First-principles data

| Crystal | Symmetry | System | observed | Functional | Remark | Result |
|---|---|---|---|---|---|---|
| (100) LaScAl2O6 surface | Imm2 | film 5.3 angstroms in thickness | - | DFT-PBE | doubtful: the cells may differ in a second way, such as a distortion that only some of them made, so their differences needn't come from the stated change | E_surf 0.98 J m⁻² |
| (010) ordered AlP0.5As0.25Sb0.25 surface | Cm | film 8.1 angstroms in thickness | - | PBE+D4 | doubtful: it includes the strain energy of another functional's geometry | E_surf 0.89 J m⁻² |
| Sn4Si4C5Ge3 | Pm | - | - | PET-OMAD-S (machine-learned potential) | - | heat of formation 0.45 eV atom⁻¹ |
| (11-20) CoNiCu surface | P3m1 | film 4.9 angstroms in thickness | - | DFT-PBEsol | - | average DOS within approximately ±0.2 eV of the Fermi level 1.129 states/eV per atom; spin polarization P close to the Fermi level -70.20 %; highest spin moment of any atom 1.908 μ_B |
| Na3TaNb2O9 | P-3m1 | - | - | DFT-PBE | - | mass per unit volume 5.105 g cm⁻³; nearest-neighbor distance averaged over all atoms 2.150 Å; a 5.623 Å; lattice constant c 6.887 Å; average distance d_avg from Ta to the 6 nearest atoms 1.990 Å; average distance d_avg from Nb to the 6 nearest atoms 1.987 Å |
| zinc-blende CdSe | F-43m | - | band gap 1.7 eV (sphalerite, 300 K, direct) | r2SCAN0 | - | calculated widest band gap in the vicinity of the Fermi level 2.495 eV; calculated electronic gap between occupied and empty levels 2.495 eV |
| CaIn2 | P63/mmc | - | - | DFT-PBEsol | - | V/N 26.2 Å³ per atom |
| TiS2 | P-3m1 | nanosheet, thickness of 4 layers | TiS2 (P-3m1): band gap 1.0 eV (film, 1 layer, ARPES) | r2SCAN+rVV10 | - | calculated energy band gap 0.00 eV |
| RuCoIr2Si8 | Cmmm | - | - | MACE-MPA-0 (machine-learned potential) | - | arithmetic mean of the Voigt and Reuss shear moduli 24.40 GPa; VRH Young's modulus 69.83 GPa; highest Γ-point phonon frequency of the simulation cell 354.5 cm^-1 |
| (100) ordered Sn0.25Si0.75 surface | C2/m | 9.9 Å layer with hydrogen surface passivation | - | HSE06@PBE | - | calculated energy band gap 1.56 eV |
| ordered Ta0.5Nb0.5P | Pc | - | - | PET-OMAD-S (machine-learned potential) | - | bulk modulus 189 GPa |
| hexagonal Ta2N | P-31m | - | formation enthalpy -270.7 kJ/mol, or -0.9352 eV/atom (298.15 K, combustion bomb calorimetry) | DFT-PBEsol | - | heat of formation -1.05 eV atom⁻¹ |
| (110) L10 NiFe surface | - | film 5.2 angstroms in thickness | - | DFT-PBEsol | - | nearest-neighbor distance averaged over all atoms 2.442 Å; extent of the slab's atomic coordinates along the surface normal 3.457 Å; closest atom–atom distance 2.431 Å |
| IrNi2Pt2Al5 | Cm | - | - | WC | - | calculated energy band gap 0.00 eV |
| CuSnO2 | P4mm | - | - | MACE-MPA-0 (machine-learned potential) | doubtful: it includes the strain energy of another functional's geometry | heat of formation -0.95 eV atom⁻¹ |
| TiMnGa2 | Pmmm | (110) surface, 6.6 Å film | - | DFT-PBEsol | - | magnetization M 0.59 μB/atom |
| InS | P63/mmc | nanosheet, thickness of 2 layers | bulk InS (β, orthorhombic, Pnnm): band gap 2.07 eV (indirect) | PBE+D3(BJ) | - | calculated energy band gap 1.44 eV |
| wurtzite GaN | P63mc | - | formation enthalpy -160 kJ/mol (298 K, thermochemical tables) | vdW-DF-cx | doubtful: it includes the strain energy of another functional's geometry | heat of formation -0.62 eV atom⁻¹ |
| C49 TiSi2 | - | - | - | DFT-r2SCAN | - | average DOS within approximately ±0.2 eV of the Fermi level 0.245 states/eV per atom |
| PtNi7 | C2/m | - | - | DFT (LDA) | - | average DOS within approximately ±0.4 eV of the Fermi level 1.579 states/eV per atom; spin polarization P close to the Fermi level -53.22 %; highest spin moment of any atom 0.699 μ_B |
| WReO6 | Pmma | substitutional nitrogen impurity at the oxygen site (N_O) (site 5 of 5), 1 out of 24 | - | DFT-PBEsol | - | a 5.348 Å; cell parameter along the b axis 3.772 Å; lattice constant c 10.70 Å; ⟨d⟩ from the doped site to its 2 NNs 1.838 Å; per-atom volume change ΔV/V_0 0.556 % |
| ordered NaCl0.8Br0.2 | C2/m | substitutional lithium impurity at the sodium site (Li_Na) (site 3 of 3), 1 out of 15 | - | r2SCAN+rVV10 | doubtful: it includes the strain energy of another functional's geometry | substitution energy 0.19 eV |
| NbW2CN2 | P3m1 | neutral tungsten vacancy (V_W) (next to 3 C and 3 N), 24-atom cell, μ_i = μ_i(pure element) | - | MS2 | doubtful: it includes the strain energy of another functional's geometry | E_form 3.01 eV |
| wurtzite CdTe | P63mc | (10-10) surface, 4.0 Å film | CdTe (F-43m): ionisation energy 5.78 eV | DFT (LDA) | - | ionization potential (IP) 5.54 eV |
| Cs2SBr3I3 | R3m | - | - | DFT-PBEsol | - | hole effective mass m_h* harmonically averaged over directions 0.913 m_0 |
| β-InGaO3 | - | - | - | DFT-PBEsol | - | a 12.98 Å; cell parameter along the b axis 3.227 Å; lattice constant c 6.007 Å; mass per unit volume 6.273 g cm⁻³; nearest-neighbor distance averaged over all atoms 1.903 Å; angle between the a and c axes of the conventional cell 101.8 ° |
| (100) HfSiSe surface | P4/nmm | film 3.6 angstroms in thickness | - | revPBE | - | electron affinity χ 4.85 eV |
| CaMg14Nb | P-6m2 | neutral native calcium interstitial (Ca_i), 48 atoms per supercell | - | DFT-PBEsol | - | maximum atomic displacement in the host lattice 4.386 Å |
| ordered GaTe0.5Se0.5 | R3m | nanosheet, thickness of 3 layers | GaTe0.5Se0.5 (alloy, monoclinic, C2/m): band gap 1.8 eV (nanostructure, photoluminescence) | DFT (LDA) | - | calculated smallest direct gap 0.638 eV |
| MgZn4SSe4 | Cm | - | - | HSE06@PBE | - | calculated widest band gap in the vicinity of the Fermi level 2.329 eV; calculated electronic gap between occupied and empty levels 2.329 eV |
| Rh2Co3CuNi2 | Fmm2 | - | - | DFT-PBE | - | magnetization M 1.04 μB/atom |
| (11-20) AgInTe2 surface | R3m | film 9.2 angstroms in thickness | - | PW91 | - | ionization potential (IP) 5.06 eV |